Calculated properties

crystal, symmetry, system, experiment, method, remark, result
AlBa2O4, I4/mmm, -, -, PBEsol, -, B_0 100 GPa
Cl (elemental chlorine), Cmce, -, -, rev-vdW-DF2, -, lowest zone-centre optic mode frequency (negative when imaginary) 44.36 cm-1
Ag3Pd3CaSr2Ba3, C2, under biaxial strain of +1% in the (100) plane, -, TM, -, calculated VBM–CBM gap 0.00 eV
CdVBr4, C2/m, up-up-down magnetic order, -, DSH, -, net magnetization 0.17 μ_B/atom
L10 iron platinum, P4/mmm, -, -, PBEsol+DMFT, -, largest lasting magnetic moment of any d shell in the paramagnetic regime 2.538 μB; max. d-shell μ_inst 2.788 μB
MgB2GeO6, R-3, at 4 GPa, -, HSE06+BSE, -, E_B of the lowest-lying direct exciton 0.876 eV; energy of the lowest optically active exciton 6.173 eV; strong-absorption onset (α = 10 μm⁻¹) 6.045 eV; optical reflectivity at a wavelength of 589 nm 8.631 %; RI at 589 nm 1.832
GaPt2La, P6_3/mmc, -, -, BLYP, -, E_form -1.04 eV/atom
NiAs-type MgTe, P63/mmc, -0.5% uniaxial strain along [1-100], unstrained MgTe (P63mc): volume 32.42 Å³/atom (diffraction), LDA, -, mean atomic volume 25.5 Å3/atom
Nb2CSe2, R-3m, -, -, r2SCAN+D3(BJ), -, unit-cell edge length a 3.321 Å; lattice constant c 27.09 Å; mass density 6.851 g/cm³; average nearest-neighbor distance 2.391 Å; d_min(Se–first shell) 2.616 Å; longest Se bond length in the first coordination shell 2.616 Å
C6H4F4Br2N2, P-1, -, -, rVV10, -, calculated VBM–CBM gap 3.11 eV
NaKRbSb, P6_3mc, -, -, PET-MAD-S 1.6+D3(BJ) (machine-learned potential), -, Debye characteristic temperature from elastic data 179.4 K
orthorhombic tridymite (silicon(IV) oxide), C222_1, [001]–[100] shear strain: +1.8%, -, GLLB-SC, doubtful, directional harmonic mean hole mass ⟨1/m_h*⟩⁻¹ 2.908 m_e
Cu4Al3Sn3, P3m1, -, -, PBEsol, -, E_form -0.07 eV/atom
CuY3Mg3Si2, P-62m, -, -, PBEsol, -, elastic stiffness constant C33 113.1 GPa; elastic stiffness constant C44 76.02 GPa; Poisson's ratio (Hill) 0.211; longitudinal wave velocity of the polycrystalline aggregate 5.969 km s⁻¹; S-wave velocity of the polycrystalline material 3.612 km s⁻¹; Debye characteristic temperature from elastic data 433.3 K
Mg2Pb2S3Se, Cmm2, -, -, PBEsol, -, mean atomic volume 29.0 Å3/atom
Ti2Co8Zn3InGa2, I4/mmm, -, -, PBEsol, -, mean atomic volume 11.9 Å3/atom